DFT results

Crystal, Symmetry, System, Theory, V/N [Å^3/atom], measured
SbSeI, "Pnma, #62", +0.75% biaxial strain in the (001) plane, r2SCAN+D3(BJ), 32.3, unstrained SbSeI (Pnma): volume = 31.15 Å³/atom (diffraction)